ordered Hf₀.₅Zr₀.₅C (P4/mmm, No. 123), uniaxial strain ∥ [001]: -3.6% by GGA-PBEsol → calculated band gap 0.0 eV
Ge₃SO₆ (Cmcm, No. 63), at a pressure of 1 GPa by r2SCAN+rVV10 → calculated band gap 3.1 eV
hafnium titanium vanadium sulfide (HfTi₂VS₈) (Pmmm, No. 47), +2% (100) biaxial strain by HSE06 hybrid DFT → calculated band gap 0.0 eV
NaLiTaNbO6 (R3), -1.6% biaxial strain in the (0001) plane by HSE06@PBE → calculated band gap 5.2 eV
In₂Ga₂PBi₃ (Pmm2, No. 25) by HSE06 hybrid DFT → calculated band gap 0.0 eV
ordered MoSe₀.₂₅S₁.₇₅ (Cm, No. 8), +2.25% (001) biaxial strain by vdW-DF-cx → calculated band gap 0.8 eV
Ga4B3P7 (Cm), +3% uniaxial strain along [001] by HSE06@PBE → calculated band gap 1.3 eV
MnZnSe2 (R3m) by GGA-PBE (remark: not the ground state) → calculated band gap 0.2 eV
ordered Zr₀.₂₅Ti₀.₇₅O₂ (C222, No. 21), uniaxial strain ∥ [010]: +1% by r2SCANh → calculated band gap 3.5 eV
Cu2CdSnTe4 (I-42m) by optB88-vdW → calculated band gap 0.0 eV
ordered In₀.₅Ga₀.₅N (P3m1, No. 156) by GW (G0W0@PBE) → calculated band gap 0.9 eV; vs expt.: In0.5Ga0.5N (alloy, wurtzite, P63mc): band gap 1.75 eV (film, 295 K, optical absorption)
ordered W₀.₅Mo₀.₅Se₂ (P-3m1, No. 164) by GGA-PBE → calculated band gap 0.9 eV; vs expt.: W0.5Mo0.5Se2 (monolayer, P63/mmc): optical gap 1.63 eV (monolayer, 12 K, photoluminescence)